Task: estimate the r2SCAN meta-GGA result for intermetallic V4W5Mo2 (C2/m).
Answer: K0 267 GPa

Experiment gives SnSeS (alloy, P-3m1) a band gap of 1.59 eV (nanostructure, diffuse reflectance).
Task: estimate the HSE06 hybrid DFT result for SnSeS (Pmn21).
Answer: calculated E_gap 1.37 eV

Measurements on Cu1 O14 S2 Sm2 Te2 (P-1) find a volume of 13.80 Å³/atom (298 K, diffraction).
Q: What does r2SCAN+U give for Cu1 O14 S2 Sm2 Te2 (P-1)?
A: The cell volume per atom is 13.8 A^3/atom.

Task: estimate the r2SCAN meta-GGA result for intermetallic Mn3Pd12Cu (P4/mmm).
Answer: density of states at the Fermi level 0.88 per eV per atom